Simulation summary

* Sc-Ni-Cu compound Sc3NiCu2 (Cmmm), biaxially strained by -1.5% in the (001) plane: DFT (LDA) density of states within about 0.2 eV of the Fermi energy 0.695 states/eV per atom
* gamma-molybdenum monocarbide, biaxially strained by -2% in the (0001) plane: TM density of states within about 0.2 eV of the Fermi energy 0.205 states/eV per atom, mean magnitude of the group velocity on the Fermi surface 5.538 10⁵ m/s, ΔE vs. the undeformed cell 21.58 meV/atom, average of the two in-plane principal stresses (tension taken as positive) -17.48 GPa
* TaMoVCrC2 (P4mm), uniaxially strained by -1% along [110]: hybrid DFT (HSE06) density of states within about 0.2 eV of the Fermi energy 0.414 states/eV per atom, ΔE vs. the undeformed cell 2.148 meV/atom, uniaxial stress σ (positive in tension) -6.364 GPa
* A15 V3Ge (Pm-3n), uniaxially strained by -0.5% along [001]: TM density of states within about 0.2 eV of the Fermi energy 1.484 states/eV per atom, ΔE vs. the undeformed cell 0.296 meV/atom, uniaxial stress σ (positive in tension) -1.209 GPa
* Ti-Pd-Al compound Ti2PdAl3 (R-3m), in the Zr2PdAl3 lattice: DFT-PBEsol density of states within about 0.2 eV of the Fermi energy 0.848 states/eV per atom, spin polarization near E_F -7.16 %, maximum local spin moment 0.766 μ_B
* Ba2MnZn2P2O2 (I4/mmm): hybrid DFT (HSE06) density of states within about 0.2 eV of the Fermi energy 0.039 states/eV per atom, spin polarization near E_F 47.25 %, maximum local spin moment 4.262 μ_B
* W4NiGaC2 (tungsten nickel gallium carbide) (P-6m2), in the V4NiGaC2 lattice: hybrid DFT (HSE06) density of states within about 0.2 eV of the Fermi energy 0.525 states/eV per atom
* Ta2MoSi6 (tantalum molybdenum silicide) (C222): hybrid DFT (HSE06) density of states within about 0.2 eV of the Fermi energy 0.200 states/eV per atom
* Ca2Au3Si (calcium gold silicide) (R-3m): DFT (LDA) density of states within about 0.2 eV of the Fermi energy 0.370 states/eV per atom
* Sn3Si6C (Imm2), under 2 GPa: DFT (LDA) density of states within about 0.2 eV of the Fermi energy 0.130 states/eV per atom
* La4Cr4SeS (C2/m): DFT (r2SCAN) (remark: not the ground state; doubtful) density of states within about 0.2 eV of the Fermi energy 0.712 states/eV per atom
* Ti-W-Cu compound TiWCu (P4/nmm): LAK density of states within about 0.2 eV of the Fermi energy 0.473 states/eV per atom
* L10 FePt (P4/mmm), on the lattice of RuPt: r2SCAN+SOC density of states within about 0.2 eV of the Fermi energy 0.614 states/eV per atom, maximum local spin moment 3.259 μ_B, magnitude of the largest atomic orbital magnetic moment 0.065 μ_B [experiment: FePt (P4/mmm): ordered moment = 2.8 μB (for Fe, by neutron diffraction, on a bulk sample)]
* BaIrPdO6 (barium iridium palladium oxide) (P312), biaxially strained by -0.8% in the (0001) plane: DFT (LDA) density of states within about 0.2 eV of the Fermi energy 0.587 states/eV per atom, spin polarization near E_F 6.78 %, maximum local spin moment 1.065 μ_B
* CaAuAl4Ge2 (calcium gold aluminum germanide) (R-3m): DFT (r2SCAN) density of states within about 0.2 eV of the Fermi energy 0.158 states/eV per atom
* Ca-Nb-Ir compound CaNb2Ir2 (I4/mmm): r2SCAN-L density of states within about 0.2 eV of the Fermi energy 0.549 states/eV per atom
* Mg4NbO5 (magnesium niobium oxide) (I4/m): hybrid DFT (HSE06) density of states within about 0.2 eV of the Fermi energy 0.191 states/eV per atom
* Ta2CO (P4/mmm), in the Zr2CO lattice: r2SCAN-L density of states within about 0.2 eV of the Fermi energy 0.579 states/eV per atom, mean magnitude of the group velocity on the Fermi surface 5.610 10⁵ m/s
* Sc-Zr-Ru-Co compound ScZrRuCo (P4mm), biaxially strained by -2.4% in the (100) plane: DFT-PBEsol density of states within about 0.2 eV of the Fermi energy 0.441 states/eV per atom, mean magnitude of the group velocity on the Fermi surface 3.562 10⁵ m/s, ΔE vs. the undeformed cell 19.59 meV/atom, average of the two in-plane principal stresses (tension taken as positive) -8.146 GPa
* Ta-W compound Ta5W2 (R-3m): WC density of states within about 0.2 eV of the Fermi energy 0.971 states/eV per atom
* Hf2ZrVN4 (P4mm), on the lattice of Hf2ZrTiN4: DFT (r2SCAN) density of states within about 0.2 eV of the Fermi energy 0.284 states/eV per atom, spin polarization near E_F 20.71 %, maximum local spin moment 1.861 μ_B
* ZrTiSi2 (zirconium titanium silicide) (P21/m): DFT-PBEsol density of states within about 0.2 eV of the Fermi energy 0.291 states/eV per atom, shear modulus (VRH average) 98.97 GPa, Young's modulus (Voigt–Reuss–Hill average) 244.0 GPa, Poisson's ratio from the Hill-averaged bulk and shear moduli 0.232, aggregate compressional wave velocity V_P 7.481 km s⁻¹, polycrystalline shear wave velocity 4.417 km s⁻¹
* SrAg2PbS4 (strontium silver lead sulfide) (I-42m): r2SCAN+SOC density of states within about 0.2 eV of the Fermi energy 0.554 states/eV per atom
* LaY3Sb2Se2 (Pm), biaxially strained by -1% in the (100) plane: hybrid DFT (HSE06) density of states within about 0.2 eV of the Fermi energy 0.323 states/eV per atom, ΔE vs. the undeformed cell 1.809 meV/atom, average of the two in-plane principal stresses (tension taken as positive) -1.053 GPa